Calculations on zeta phase FeZn13 ((001) biaxial strain, ε = -0.8%) with DFT (PBEsol) yield a volume of 14 Å³/atom. As measured, unstrained FeZn13 (C2/m) has a volume of 14.66 Å³/atom (293 K, diffraction).
With bond-order (force field), we obtain for Cd5SeTe4 in R3m (+1.6% biaxial strain in the (0001) plane, other dimensions held) an energy relative to the unstrained cell of 4.717 meV/atom and a mean in-plane stress, positive in tension of 1.392 GPa.
Calculations on LuSe in No. 194 with PET-OMAD-S (machine-learned potential) yield a formation energy of -1.6 eV/atom.
Calculations on P2Se3 in No. 14 with HSE06@PBE yield a calculated smallest direct gap of 1.655 eV.
Calculations on MgCd5S3Te3 in No. 6 (ε_biax = +3.6% in the (001) plane, all other strains zero) with PET-OMat-S (machine-learned potential) yield an energy relative to the unstrained cell of 22.21 meV/atom and a mean in-plane stress, positive in tension of 2.993 GPa.
Calculations on Cd2SSe in No. 115 (ε_biax = +4.5% in the (001) plane, all other strains zero) with DFT (PBEsol) yield a mean in-plane stress, positive in tension of 4.416 GPa.
Calculations on FePtNi2 in Pmmm with SevenNet-l3i5 (machine-learned potential) yield a volume of 12 Å³/atom.
Calculations on Pb6SeTe5 in No. 10 (sheared by +1.5% between the [100] and [001] axes) with DFT (PBEsol) (remark: doubtful) yield a hole mass (harmonic mean over directions) of 0.099 m_e.
With DFT (PBE), we obtain for CoPd2Fe in No. 123 a volume of 14 Å³/atom.
Calculations on beta-PtO2 in No. 58 with DFT (PBE) yield a longest distance from Pt to its first shell of neighbours of 2.035 Å.
With rev-vdW-DF2, we obtain for AlBAsSb in R3m a formation energy of 0.3 eV/atom.
Calculations on Pb2ZrTiO6 in No. 99 with PBE0 yield a calculated band gap of 3.7 eV.
With DFT-LDA, we obtain for Co3Ge2 in No. 187 (uniaxially strained by -0.75% along [0001]) a density of states within about 0.2 eV of the Fermi level of 1.029 states/eV per atom, a spin polarisation near the Fermi level of -31.93 % and a largest spin moment on one atom of 0.634 μB.
With MACE-MPA-0 (machine-learned potential), we obtain for InAlSb2 in No. 160 ((0001) biaxial strain, ε = +1.5%) a volume of 34 Å³/atom.
With DFT (PBE), we obtain for Ba2GaSbO6 in No. 123 a density of 6.786 g/cm³, a mean distance to the nearest neighbour of 2.166 Å, a lattice constant a of 4.058 Å, a lattice constant c of 8.352 Å and a mean distance from the Sb site to its 5 nearest neighbours of 2.008 Å.
Calculations on a nanosheet of Re3S4Se2 with DFT (PBEsol) yield a mean distance to the nearest neighbour of 2.396 Å, a height between the outermost atoms of 3.446 Å, a lattice constant a of 3.096 Å, a lattice constant b of 16.89 Å and a mean distance from the Re site to its 6 nearest neighbours of 2.438 Å.